First-principles data

## ordered Mg₀.₅Hg₀.₅S (Pmc2₁), neutral sulfur monovacancy (site 2 of 2), 32-atom cell, μi = μi(pure element)
HSE results
remark: doubtful: it includes the strain energy of another functional's geometry
formation energy: 2.41 eV

## Au₃Zn (R3̄m)
vdW-DF-C09 results
density of states within about 0.4 eV of the Fermi level: 0.269 states/eV per atom

## MnP-type platinum silicide
r²SCAN results
lattice constant a: 5.601 Å
lattice constant b: 3.622 Å
lattice constant c: 5.944 Å
measured: a = 5.61, b = 3.6, c = 5.95 Å (powder, X-ray diffraction, on the paper's own axes)

## W₃GaAl₃Ge₂ (C2), (001) surface, 6.7-Å-thick slab
GGA-PBEsol results
density of states within about 0.2 eV of the Fermi level: 0.640 states/eV per atom

## Hf₆C₃N₂O (C2/m)
HSE results
calculated band gap: 0.00 eV

## Gd2S3-type yttrium oxide
HSE results
calculated band gap: 4.33 eV
measured: Y2O3 (Ia-3): band gap 5.6 eV (approximate)

## TiTa2Ru4Al (P4/mmm)
PET-MAD-S 1.6 (machine-learned potential) results
remark: without LO-TO splitting
highest zone-center phonon frequency: 349 cm⁻¹

## ordered MoReS₂.₅Te₁.₅ (Pm), neutral tellurium monovacancy (site 1 of 3), 48-atom cell, μi = μi(pure element)
rVV10 results
formation energy: 0.96 eV

## NaHgPS₄ (I4̄)
GGA-PBEsol results
remark: without LO-TO splitting
highest zone-center phonon frequency: 535 cm⁻¹

## VHf2NbC4 (C2/m), (010) surface, 4.7 Å film
GAM results
remark: doubtful: it includes the strain energy of another functional's geometry
surface energy: 3.04 J/m²

## PbB₂Se₄ (I422), (100) surface, 3.7-Å-thick slab
HSE06+BSE results
binding energy of the lowest direct exciton: 0.780 eV
energy of the lowest bright exciton: 0.929 eV

## chalcopyrite CuBS₂, rhenium atom occupying a copper lattice site, x_Re = 25%
GGA-PBEsol results
calculated gap between filled and empty levels: 0.000 eV

## PbSi₂C₃ (P3m1), neutral carbon monovacancy (site 3 of 6), 36-atom cell, μi = μi(pure element)
rSCAN results
remark: doubtful: it includes the strain energy of another functional's geometry
formation energy: -1.34 eV

## LiMgPtSb (F4̄3m), (110) surface, 4.6-Å-thick slab
PET-OMAD-S (machine-learned potential) results
surface energy: 0.60 J/m²

## RbLiSe (P4/nmm), neutral antisite lithium on the selenium sublattice, 24-atom cell, μi = μi(pure element)
r²SCAN results
remark: doubtful: it includes the strain energy of another functional's geometry
formation energy: 6.28 eV

## BeCd₄SSe₄ (R3m), (112̄0) surface, 8.2-Å-thick slab
GGA-PBEsol results
ionization potential: 5.82 eV